Task: estimate the DFT-PBEsol result for SnPbSi4Ge6 (#1).
Answer: E_form 0.10 eV/atom

Task: estimate the DFT-PBEsol result for a neutral As_Ga center in Ga2AlAs3 (#8) ((001)-oriented, in-plane biaxial strain of -1%, supercell size 30 atoms).
Answer: average displacement of first-nearest-neighbor atoms away from the defect site 0.123 Å and greatest distance moved by any host atom 0.142 Å

Task: estimate the DFT-PBEsol result for the (110) surface of L10 AuCu (P4/mmm) (16.0 Å film).
Answer: work function 4.96 eV

Q: What does DFT-PBE give for SnSi2Ge3 (#156)?
A: The stiffness matrix element C44 is 38.73 GPa.

Task: estimate the hybrid DFT (HSE06) result for a (100)-oriented layered perovskite KLaTiO4 surface (5.7-Å-thick slab).
Answer: theoretical lowest direct band-gap energy E_dir 4.036 eV
In experiments on bulk KLaTiO4 (P4/nmm), the band gap is 4.09 eV (powder).

Q: What does PET-MAD-S 1.6 (machine-learned potential) give for a (001)-oriented Ta2TiC3 surface (#139) (13.2-Å-thick slab)?
A: The E_surf is 1.26 J/m².

Task: estimate the PBE0@PBE result for ordered In0.5Al0.5N (#156).
Answer: theoretical electronic band gap 2.71 eV
Experiment gives In0.5Al0.5N (alloy, wurtzite, P63mc) an optical gap of 2.56 eV (film, sputtered on sapphire, degenerate n-type 10^20-10^21 cm-3, Burstein-Moss shifted).

Task: estimate the revPBE result for orthorhombic PtSi (Pnma).
Answer: average DOS within approximately ±0.2 eV of the Fermi level 0.223 states/eV per atom

Task: estimate the DFT-PBE result for ordered Sn0.5Ge0.5O2 (#31).
Answer: theoretical electronic band gap 0.67 eV

Task: estimate the r2SCAN+SOC result for a neutral H_i center in WC-type TaC (#187) (36-atom simulation cell).
Answer: average DOS within approximately ±0.4 eV of the Fermi level 0.616 states/eV per atom

Task: estimate the DFT-PBE result for Cu3Zn (#187).
Answer: average DOS within approximately ±0.4 eV of the Fermi level 0.296 states/eV per atom

Q: What does PBE+D3(BJ) give for a 2D form of SnPtS2Se2 (#12) (1-layer-thick film)?
A: The E_form is -0.35 eV/atom.

Task: estimate the PW91 result for IrPtCo2Ni4Si8 (#8).
Answer: average DOS within approximately ±0.4 eV of the Fermi level 0.330 states/eV per atom and energy relative to the composition-weighted average of IrCoNi2Si4 and PtCoNi2Si4 in their Pm forms -0.916 meV/atom

Q: What does SevenNet-l3i5 (machine-learned potential) give for Co3Ni3Sn4Te2S2 (Cm) (remark: doubtful: it relaxed to a cell whose proportions differ from the given one's by over 8%)?
A: The G_VRH is 14.24 GPa, the Young's modulus E in the Hill approximation is 39.44 GPa and the max. Γ phonon freq. (computed cell) is 374.7 cm^-1.

Task: estimate the DFT (LDA) result for a (11-20)-oriented ordered Cd0.4Zn0.6S0.6Se0.4 surface (#160) (5.9-Å-thick slab).
Answer: theoretical electronic band gap 2.01 eV

Q: What does PW91 give for La4HfTi3O14 (R-3m)?
A: The E_form is -3.46 eV/atom.

Q: What does DFT-PBE give for a (110) film of MoNi (about 11 Å thick ({100} on the underlying cubic axes), with Ag for the outermost Ni)?
A: The theoretical electronic band gap is 0.00 eV.

Task: estimate the DFT-PBE result for a Mn_Ti center (site 2 of 3) in Ti3WAl8 (#38) (1/9 substitution).
Answer: average DOS within approximately ±0.4 eV of the Fermi level 0.529 states/eV per atom, DOS spin polarization near E_F 2.07 %, total spin magnetic moment of the cell 2.982 μB and maximum site-projected spin moment 2.701 μB

Q: What does vdW-DF-cx give for a neutral C_W center (site 2 of 2) in WSiC2 (#156) (32-atom supercell, elemental reference states) (remark: doubtful: it includes the strain energy of another functional's geometry)?
A: The formation energy E_f is 1.66 eV.

Task: estimate the optB88-vdW result for a (111)-oriented Pt3Hg surface (#221) (4.6-Å-thick slab).
Answer: work function 5.42 eV

Task: estimate the DFT-PBE result for a 2D form of ZrSnS4.
Answer: VBM depth below vacuum 6.49 eV

Task: estimate the rev-vdW-DF2 result for a neutral V_W center in NbWSe2Te2 (#187) (24-atom supercell, elemental reference states).
Answer: formation energy E_f 2.14 eV

Q: What does DFT (r2SCAN) give for PdSe (#194)?
A: The average DOS within approximately ±0.2 eV of the Fermi level is 0.436 states/eV per atom and the mean Fermi velocity ⟨v_F⟩ is 4.935 10⁵ m/s.

Q: What does PBEsol+U give for vanadium on the zirconium site in reidite (ZrSiO4) (#88) (1/4 substitution) (remark: doubtful)?
A: The theoretical largest E_g near the Fermi energy is 1.769 eV.
In experiments on undoped ZrSiO4 (amorphous), the band gap is 6.0 eV.